* Ag2Se in Cmcm, no spin: r2SCAN theoretical Eg 0.88 eV; vs measured: Ag2Se (P212121): band gap = 0.15 eV
* W2Mo2Mn intermetallic in P4/nmm, #129: r2SCAN largest atom-resolved magnetic moment 3.88 Bohr magnetons, magnetization 0.00 T, Fermi-level spin polarization magnitude 0.00 %
* indium niobium tungsten nitride (InNbWN4) in Cm, #8: r2SCAN volume 12.5 A^3/atom
* indium aluminum oxide (InAlO) in Cc, #9, spin polarisation off: r2SCAN ρ_calc 5.18 g/cm3, E_coh 4.71 eV per atom, Fermi-level density of states 0.12 per eV per atom
* CuHgSbSe3 in Cc, #9: r2SCAN+rVV10 elastic shear modulus 18 GPa, Young modulus 45 GPa
* barium cobalt oxide (Ba2Co2O5) in P2_1, #4: r2SCANh theoretical minimum direct energy gap 2.35 eV, ρ_calc 5.73 g/cm3, formation energy ΔEcp relative to the most competing phases -28 meV/atom
* iron zirconium sulfide (Fe2ZrS7) in Pmn2_1, #31: r2SCAN+rVV10 volume 16.8 A^3/atom
* ZnGeSb2 in R3m, #160, start: HSE06: G₀W₀@HSE06 with spin-orbit coupling G0W0 class margin 0.01 eV, E_inv (G0W0, negative for inverted bands) -0.01 eV, persistent inversion energy in the single-shot GW approximation -0.01 eV
* rhodium zinc arsenide (RhZn3As3) in Cmc2_1, #36, spin polarisation off: r2SCAN+rVV10 formation energy -0.05 eV per atom
* ruthenium silicide (Ru7Si8) in Pm-3m, #221: r2SCAN volume 12.9 A^3/atom
* CoPo2 in P-3m1, #164: r2SCAN+rVV10 ρ_calc 10.50 g/cm3, formation energy ΔEcp relative to the most competing phases 65 meV/atom, E_coh 3.23 eV per atom, Fermi-level density of states 0.43 per eV per atom
* Ta4Mo2Fe7 in R-3m: r2SCAN K0 197 GPa
* cobalt gallium tin antimonide (CoGaSn2Sb3) in P-1, #2: r2SCAN+rVV10 magnetization M 0.00 Bohr magnetons per atom
* NaBiO2 in C2/c: G0W0 with spin-orbit coupling theoretical Eg 2.55 eV
* Bi2PN in C2, #5: r2SCAN+rVV10 magnetization M 0.00 Bohr magnetons per atom
* lanthanum iron oxide (LaFe3O6) in Pna2_1, #33: r2SCAN+U+rVV10 ρ_calc 5.49 g/cm3
* B2 HfCo in Pm-3m, double counting: fixed, bands: pbesol, kelvin: 600: PBEsol+DMFT at 600 K with a fixed double counting magnetic-ion share of the DMFT DOS at the gap edge where that share is smaller (0 if gapless or if a wide band sets the gap) 0.00 %
* NaCa2YFe2Nb2O12 in Cc: r2SCANh formation energy -2.83 eV per atom
* copper zirconium oxide (CuZr2O5) in Cmmm, #65: r2SCAN ρ_calc 4.68 g/cm3, formation energy ΔEcp relative to the most competing phases 103 meV/atom, E_coh 6.58 eV per atom
* titanium molybdenum germanide (Ti6Mo2Ge) in R-3, #148, (3-2-12) surface plane: r2SCAN (remark: perhaps lowered by a distortion) surface energy 2.08 J/m^2
* manganese iron tin selenide (MnFeSnSe3) in R3m, #160: r2SCAN+rVV10 ρ_calc 5.15 g/cm3, formation energy ΔEcp relative to the most competing phases 105 meV/atom, E_coh 3.82 eV per atom
* V12Cu3Ga4AlN4 in R3, #146: r2SCAN, harmonic minimum optical phonon frequency at q = 0 (r2SCAN, imaginary given as negative) 132 cm⁻¹, r2SCAN maximum zone-center phonon frequency without the nonanalytic correction 636 cm⁻¹, softest cell-doubling zone-boundary phonon in r2SCAN (imaginary frequencies given as negative) 101 cm⁻¹, r2SCAN most negative phonon frequency (0 if no imaginary modes) 0 cm⁻¹, highest frequency in the r²SCAN phonon dispersion 636 cm⁻¹, r²SCAN mean phonon frequency 296 cm⁻¹
* CsFeO2 in Cmce: r2SCAN+U net magnetic moment per magnetic atom with unconstrained spin directions 0.00 Bohr magnetons
* zinc gallium titanium oxide (ZnGa2TiO6) in Pna2_1, #33: r2SCAN ρ_calc 5.59 g/cm3, formation energy ΔEcp relative to the most competing phases 55 meV/atom, E_coh 5.24 eV per atom